DFT results

Q: What does DFT-PBEsol give for SrAuSi3 in I4mm, #107 (under biaxial strain of +1.5% in the (001) plane)?
A: The DOS within ~0.2 eV of EF is 0.281 states/eV per atom and the mean biaxial stress (tension positive) is 2.011 GPa.

Q: What does DFT-PBE give for Mn3Fe3GaGe in P4mm, #99 (under biaxial strain of +2.25% in the (001) plane)?
A: The a is 3.707 Å, the lattice constant c is 7.132 Å, the calculated density is 8.043 g/cm3, the mean nearest-neighbour distance is 2.559 Å, the minimum first-shell coordination distance d_min of Mn is 2.563 Å and the longest Mn–X distance (X = first-shell neighbor) is 2.621 Å.

Q: What does MACE-MPA-0 (machine-learned potential) give for cubic perovskite BaGeO3 in Pm-3m (at 2 GPa)?
A: The volume is 12.4 Å^3/atom.

Q: What does DFT-PBE give for Sc5AlN6 in P31m, #157?
A: The volume is 13.0 Å^3/atom.

Task: estimate the MEAM (force field) result for 57R-SiC.
Answer: volume 10.4 Å^3/atom
In the lab, SiC (P3m1) shows a volume of 10.33 Å³/atom (diffraction).

Task: estimate the DFT-PBE result for Pb2TiSnO6 in Pmm2, #25.
Answer: directional harmonic mean hole mass ⟨1/mh*⟩⁻¹ 0.632 m0

Task: estimate the DFT (LDA) result for GaB2N2As in Cm, #8 (under biaxial strain of +2.4% in the (001) plane) (remark: doubtful).
Answer: directional harmonic mean hole mass ⟨1/mh*⟩⁻¹ 0.313 m0

Task: estimate the GFN1-xTB (tight binding) result for Co2NiSi6 in P-3m1, #164 (under biaxial strain of -2.4% in the (0001) plane).
Answer: lowest zone-centre optic mode frequency (negative when imaginary) 63.11 1/cm

Task: estimate the HSE06@PBE result for ordered Sn0.25Si0.75O2 in P3m1, #156.
Answer: calculated energy band gap 5.16 eV

Q: What does PET-OMat-S (machine-learned potential) give for cubic AlP (-4.5% strain applied along the [110] axis) (remark: without LO-TO splitting)?
A: The highest phonon wavenumber at q = 0 (without LO–TO splitting) is 443 1/cm.
Experiment gives unstrained AlP (zincblende, F-43m) a zone-centre TO phonon of 54.62 meV (300 K).

Q: What does SevenNet-l3i5 (machine-learned potential) give for AuBiO2 in P4mm, #99 (remark: doubtful: it relaxed to a cell whose proportions differ from the given one's by over 8%)?
A: The lowest zone-centre optic mode frequency (negative when imaginary) is 46.17 1/cm.

Q: What does DFT-PBE give for Cd4SSeTe2 in P3m1, #156 (under biaxial strain of +1.5% in the (0001) plane)?
A: The volume is 32.2 Å^3/atom.

Q: What does rev-vdW-DF2 give for InNbS2Se2 in Pm, #6 (+1.5% strain applied along the [001] axis)?
A: The energy difference ΔE with respect to the unstrained lattice is 0.767 meV/atom and the uniaxial normal stress (compression negative) is 0.794 GPa.

Task: estimate the PET-OMAD-S (machine-learned potential) result for o-HfO2 in Pca21, #29.
Answer: bulk modulus K 216 GPa
When HfO2 (PbCl2 type, Pnma) is measured, the bulk modulus is 340 GPa.

Task: estimate the LAK result for Ca2TiSiO6 in P4/mmm, #123 (-0.5% strain applied along the [110] axis).
Answer: energy difference ΔE with respect to the unstrained lattice 0.297 meV/atom and uniaxial normal stress (compression negative) -1.685 GPa

Task: estimate the PET-OMAD-S (machine-learned potential) result for AuSn8Sb in C222, #21.
Answer: volume 26.6 Å^3/atom